crystal & space group & case & theory & result & observed \\
\hline
orthorhombic Pb$_4$SeS$_3$ & No. 65 & - & DFT-r2SCAN & a-axis lattice constant 8.522 Å; b 12.05 Å; cell length c 4.262 Å; crystal density 7.616 g/cc; mean nearest-neighbour distance 2.995 Å & - \\
bismuthinite (Bi$_2$S$_3$) & No. 62 & under 2 GPa & r²SCAN+D3(BJ) & a-axis lattice constant 11.07 Å; b 3.951 Å; cell length c 10.90 Å; crystal density 7.163 g/cc; mean nearest-neighbour distance 2.664 Å; shortest S–X distance (X in the first shell) 2.620 Å & Bi2S3 (Pnma): a = 11.322 Å (powder X-ray diffraction, on the paper's own axes); Bi2S3 (bismuthinite, Pnma) at ambient pressure: density = 6.8 g/cm³ \\
orthorhombic Pb$_3$ZrTiRuO$_9$ & No. 38 & (100) biaxial strain, ε = +1.2% & DFT-r2SCAN & a-axis lattice constant 3.989 Å; b 5.756 Å; cell length c 17.48 Å; crystal density 8.324 g/cc; mean nearest-neighbour distance 2.053 Å; shortest Zr–X distance (X in the first shell) 2.028 Å & - \\
WAlO4 & Cmmm & -0.75% uniaxial strain along [010] & DFT-r2SCAN & a-axis lattice constant 6.334 Å; b 6.586 Å; cell length c 2.836 Å; crystal density 7.715 g/cc; mean nearest-neighbour distance 1.889 Å; shortest Al–X distance (X in the first shell) 1.878 Å & unstrained WAlO4 (C2/m): density = 7.69 g/cm³ (single crystal) \\
rhombohedral GeBi$_2$Se$_2$Te$_2$ & No. 166 & under 4 GPa & DFT-r2SCAN & a-axis lattice constant 4.009 Å; cell length c 39.91 Å; crystal density 8.105 g/cc; mean nearest-neighbour distance 2.868 Å; shortest Bi–X distance (X in the first shell) 2.897 Å; longest center-to-vertex distance in the Bi coordination polyhedron 2.897 Å & - \\
rhombohedral niobium tin platinum telluride (NbSnPtTe$_6$) & No. 146 & - & r²SCAN+rVV10 & a-axis lattice constant 7.198 Å; cell length c 17.58 Å; crystal density 7.403 g/cc; mean nearest-neighbour distance 2.746 Å; shortest Nb–X distance (X in the first shell) 2.765 Å; longest center-to-vertex distance in the Nb coordination polyhedron 2.806 Å & - \\
orthorhombic scandium tin germanide (Sc$_4$Sn$_3$Ge) & No. 25 & -3% uniaxial strain parallel to [001] & DFT-r2SCAN & a-axis lattice constant 4.053 Å; b 4.236 Å; cell length c 10.35 Å; crystal density 5.688 g/cc; mean nearest-neighbour distance 2.809 Å; shortest Sn–X distance (X in the first shell) 2.812 Å & - \\
tetragonal PtPd$_2$Cu$_9$ intermetallic & No. 123 & - & DFT-r2SCAN & a-axis lattice constant 3.681 Å; cell length c 11.04 Å; crystal density 10.88 g/cc; mean nearest-neighbour distance 2.601 Å & - \\
BaCaSnBiO6 & F-43m & at 9 GPa & DFT-r2SCAN & a-axis lattice constant 8.275 Å; crystal density 7.047 g/cc; mean nearest-neighbour distance 2.205 Å; shortest Ba–X distance (X in the first shell) 2.926 Å; longest center-to-vertex distance in the Ba coordination polyhedron 2.926 Å; volume change -5.495 % & - \\
trigonal cadmium sulfide (CdS) & No. 156 & - & DFT-PBEsol & a-axis lattice constant 4.126 Å; cell length c 33.66 Å; crystal density 4.835 g/cc; mean nearest-neighbour distance 2.526 Å; closest interatomic contact involving cadmium 2.525 Å & CdS (greenockite, P63mc): density = 4.819 g/cm³ \\
tetragonal palladium silver telluride (Pd$_5$Ag$_2$Te) & No. 107 & -1.2% uniaxial strain parallel to [001] & DFT-r2SCAN & a-axis lattice constant 6.780 Å; cell length c 5.763 Å; crystal density 10.97 g/cc; mean nearest-neighbour distance 2.649 Å; shortest Ag–X distance (X in the first shell) 2.797 Å; longest center-to-vertex distance in the Ag coordination polyhedron 2.882 Å & - \\
cubic rhodium bismuth selenide (RhBiSe) & No. 198 & under 3 GPa & DFT-HSE06 & a-axis lattice constant 6.242 Å; crystal density 10.67 g/cc; mean nearest-neighbour distance 2.566 Å; shortest Se–X distance (X in the first shell) 2.517 Å; longest center-to-vertex distance in the Se coordination polyhedron 2.713 Å; volume change -2.373 % & RhBiSe (P213) at ambient pressure: a = 6.283 Å; RhBiSe (pyrite type, P213) at ambient pressure: density = 10.47 g/cm³ (298 K, ordered, X-ray density) \\
trigonal Zr$_4$S$_5$Se$_2$Te & No. 156 & under 4 GPa & r²SCAN+D3(BJ) & a-axis lattice constant 3.579 Å; cell length c 23.96 Å; crystal density 5.064 g/cc; mean nearest-neighbour distance 2.613 Å; shortest Se–X distance (X in the first shell) 2.665 Å; longest center-to-vertex distance in the Se coordination polyhedron 2.666 Å & - \\
VPt3 & Pm-3m & - & DFT-r2SCAN & a-axis lattice constant 3.898 Å; crystal density 17.84 g/cc; mean nearest-neighbour distance 2.756 Å & a = 3.87 Å (diffraction) \\
monoclinic ZrSn$_2$S$_4$Se$_2$ & No. 12 & - & HSE06+D3 & a-axis lattice constant 19.24 Å; b 3.694 Å; cell length c 6.193 Å; crystal density 4.641 g/cc; mean nearest-neighbour distance 2.591 Å; lattice parameter β (conventional cell) 91.40 ° & - \\
Ti3S4Te2 & P-3m1 & -2.25% biaxial strain in the (0001) plane & r²SCAN+D3(BJ) & a-axis lattice constant 3.431 Å; cell length c 18.46 Å; crystal density 4.649 g/cc; mean nearest-neighbour distance 2.477 Å; shortest Ti–X distance (X in the first shell) 2.370 Å; longest center-to-vertex distance in the Ti coordination polyhedron 2.427 Å & - \\
B1 ZrN & - & - & DFT-r2SCAN & a-axis lattice constant 4.588 Å; crystal density 7.238 g/cc; mean nearest-neighbour distance 2.294 Å; shortest Zr–X distance (X in the first shell) 2.294 Å; longest center-to-vertex distance in the Zr coordination polyhedron 2.294 Å & a = 4.619 Å (cubic), density = 7.32 g/cm³ (cubic, 293 K) \\
tetragonal Ti$_4$Mn$_3$Fe intermetallic & No. 123 & - & DFT-r2SCAN & a-axis lattice constant 2.954 Å; cell length c 11.86 Å; crystal density 6.615 g/cc; mean nearest-neighbour distance 2.559 Å; shortest Mn–X distance (X in the first shell) 2.556 Å; longest center-to-vertex distance in the Mn coordination polyhedron 2.567 Å & - \\
orthorhombic Au$_2$GaPb$_2$ intermetallic & No. 36 & -0.75% uniaxial strain parallel to [100] & DFT-r2SCAN & a-axis lattice constant 4.288 Å; b 13.69 Å; cell length c 8.790 Å; crystal density 11.31 g/cc; mean nearest-neighbour distance 2.713 Å; shortest Ga–X distance (X in the first shell) 2.590 Å & - \\
monoclinic Sr$_4$As$_2$ClBr & No. 10 & P2/m ordering, 46% unlike pairs & DFT-HSE06 & a-axis lattice constant 7.763 Å; b 4.536 Å; cell length c 7.857 Å; crystal density 3.926 g/cc; mean nearest-neighbour distance 3.124 Å & - \\
Pd5AuSn3 & P63/mcm & at 7.5 GPa & DFT-r2SCAN & a-axis lattice constant 7.846 Å; cell length c 5.535 Å; crystal density 12.21 g/cc; mean nearest-neighbour distance 2.653 Å; shortest Pd–X distance (X in the first shell) 2.598 Å; longest center-to-vertex distance in the Pd coordination polyhedron 3.072 Å & - \\
rhombohedral Ba$_2$BiSbO$_6$ & - & (0001) biaxial strain, ε = +1% & DFT-HSE06 & a-axis lattice constant 6.128 Å; cell length c 14.57 Å; crystal density 7.372 g/cc; mean nearest-neighbour distance 2.191 Å; out-of-plane strain normal to (0001) -0.915 % & unstrained Ba2BiSbO6 (R-3): a = 6.059, c = 14.781 Å (diffraction) \\
SrPd2In & P63/mmc & - & DFT-r2SCAN & a-axis lattice constant 4.626 Å; cell length c 10.30 Å; crystal density 7.227 g/cc; mean nearest-neighbour distance 2.818 Å; closest interatomic contact involving palladium 2.723 Å & - \\
monoclinic CCl$_2$OS & No. 14 & - & rVV10 & a-axis lattice constant 5.859 Å; b 10.39 Å; cell length c 6.943 Å; crystal density 2.077 g/cc; mean nearest-neighbour distance 1.602 Å; lattice parameter β (conventional cell) 97.68 ° & a = 6.034, b = 10.311, c = 7.226 Å (single crystal, 130 K, single-crystal X-ray diffraction, on the paper's own axes) \\
monoclinic Pb$_4$Sn$_2$S$_3$Se$_3$ & No. 8 & (100) biaxial strain, ε = -0.5% & DFT-HSE06 & a-axis lattice constant 22.29 Å; b 4.230 Å; cell length c 7.442 Å; crystal density 7.011 g/cc; mean nearest-neighbour distance 2.825 Å; shortest Se–X distance (X in the first shell) 2.790 Å & - \\
tetragonal SrAg$_2$AuGa$_4$ intermetallic & No. 139 & +2.4% uniaxial strain parallel to [001] & DFT-r2SCAN & a-axis lattice constant 6.174 Å; cell length c 17.56 Å; crystal density 7.734 g/cc; mean nearest-neighbour distance 2.739 Å; shortest Sr–X distance (X in the first shell) 3.380 Å; longest center-to-vertex distance in the Sr coordination polyhedron 3.629 Å & - \\
tetragonal potassium niobium oxide (K$_3$NbO$_8$) & No. 121 & - & DFT-r2SCAN & a-axis lattice constant 6.815 Å; cell length c 7.752 Å; crystal density 3.119 g/cc; mean nearest-neighbour distance 1.831 Å & a = 6.803 Å (powder X-ray diffraction) \\
Os4FeGa5 & P4/mmm & +0.8% biaxial strain in the (110) plane & DFT-PBEsol & a-axis lattice constant 3.002 Å; cell length c 14.94 Å; crystal density 14.37 g/cc; mean nearest-neighbour distance 2.574 Å; shortest Fe–X distance (X in the first shell) 2.518 Å; longest center-to-vertex distance in the Fe coordination polyhedron 2.543 Å & - \\
hexagonal titanium indium nitride (Ti$_2$InN) & No. 194 & -0.8% uniaxial strain parallel to [1$\bar{1}$00] & DFT-r2SCAN & a-axis lattice constant 3.055 Å; cell length c 14.08 Å; crystal density 6.523 g/cc; mean nearest-neighbour distance 2.312 Å; shortest In–X distance (X in the first shell) 2.974 Å; longest center-to-vertex distance in the In coordination polyhedron 3.076 Å & unstrained Ti2InN (P63/mmc): a = 3.074, c = 13.975 Å (powder XRD); unstrained Ti2InN (hexagonal, P63/mmc): density = 6.54 g/cm³ (X-ray density) \\
orthorhombic Ag$_2$Cu$_4$Pt intermetallic & No. 44 & +3.6% uniaxial strain parallel to [100] & DFT-r2SCAN & a-axis lattice constant 2.862 Å; b 3.368 Å; cell length c 20.06 Å; crystal density 11.42 g/cc; mean nearest-neighbour distance 2.581 Å; shortest Ag–X distance (X in the first shell) 2.644 Å & - \\
Zr2W2N3 & C2/m & +0.8% uniaxial strain along [100] & DFT-r2SCAN & a-axis lattice constant 10.89 Å; b 3.082 Å; cell length c 5.475 Å; crystal density 11.31 g/cc; mean nearest-neighbour distance 2.176 Å; shortest W–X distance (X in the first shell) 2.127 Å & - \\
cubic MnAl intermetallic & No. 221 & spin-parallel state & DFT-PBEsol & a-axis lattice constant 2.914 Å; crystal density 5.495 g/cc; mean nearest-neighbour distance 2.524 Å & MnAl (CsCl type, Pm-3m): a = 2.98 Å; MnAl (τ (L1_0), P4/mmm): density = 5.2 g/cm³ \\